DFT results

With r2SCAN, we obtain for As₅In₆P [Cm] ((100) plane strained biaxially by -3%) a cell volume per atom of 27.2 Å3/atom.
Calculations on nickel disilicide [I4/mcm] ((001) plane strained biaxially by +2.4%) with LDA yield a cell volume per atom of 12.3 Å3/atom. Experimentally, unstrained NiSi2 (Fm-3m) has a volume of 13.17 Å³/atom (diffraction).